Benchmark for ScF3 (P6/mmm)

### Volume
| source | value | notes |
|---|---|---|
| PBE0 | 17.9 Å³/atom | calculated |
| r2SCAN+rVV10 | 17.73 Å³/atom | calculated |
| r2SCAN | 17.85 Å³/atom | calculated |
| lab | 17.69 Å³/atom | 305 K, diffraction |